Compound; Symmetry; Functional; Volume [Å³/atom]; lab value
Ni2In; Fd-3m; HSE06; 13.6; Ni2In (P63/mmc): volume = 12.97 Å³/atom (diffraction)
MgCd3SeTe3; Amm2; BEEF-vdW; 34.9; -